Simulation summary

| compound | symmetry | case | theory | result | experimental value |
|---|---|---|---|---|---|
| hexagonal CuCN | P6mm | under biaxial strain of +2.4% in the (11-20) plane | DFT-r2SCAN | electron effective mass m* 0.38 mₑ | - |
| BiAgSe2 | P-421m | - | DFT-PBEsol | calculated band gap 0.3 eV | BiAgSe2 (P-3m1): band gap 0.6 eV (at an unstated temperature) |
| monoclinic Pt3TeSe3S2 | Cm | under biaxial strain of -4.5% in the (010) plane | DFT (LDA) | electronic density of states near the Fermi level (within about 0.2 eV) 0.252 states/eV per atom | - |
| monoclinic MgWO4 | - | - | mBJ | electron effective mass m* 3.14 mₑ | - |